Simulation summary

With evGW0, we obtain for NaCl-type barium sulfide (on the r2SCAN+rVV10 structure) a calculated Eg (direct) of 4.23 eV. Measurements on it find a smallest direct gap of 3.94 eV (NaCl structure, 2 K, at X).

With B3LYP, we obtain for Ba2ZrS4 [I4/mmm] (on the r2SCAN+rVV10 structure) a calculated Eg (direct) of 1.96 eV.

With DFT-r2SCAN, we obtain for Rb2TeI6 (rubidium hexaiodotellurate) [No. 225] a calculated Eg (direct) of 1.86 eV.

With QSGW with the vertex, we obtain for orpiment (arsenic trisulfide) [No. 14] (on the r2SCAN+rVV10 structure) a calculated Eg (direct) of 3.36 eV. In experiments on As2S3 (phase not stated), the smallest direct gap is 2.9 eV (single crystal, 10 K, strong direct-transition edge, optical absorption).

With optB88-vdW, we obtain for SrMgF4 [P21] a calculated Eg (direct) of 6.82 eV.

With revTPSS, we obtain for CsInCl3 [I4/m] a calculated Eg (direct) of 2.25 eV. In the lab, it shows an optical gap of 2.9 eV (charge-ordered distorted double perovskite, 300 K, optical absorbance in diamond anvil cell).

Calculations on mullite-type BiMn2O5 with HSE06+D3 yield a calculated Eg (direct) of 2.91 eV. Experiment gives it a band gap of 1.2 eV (approximate value).

With HSE06 with spin-orbit coupling, we obtain for cubic scandium oxide (on the r2SCAN structure) a calculated Eg (direct) of 5.68 eV. Measurements on it find a band gap of 6.0 eV (cubic).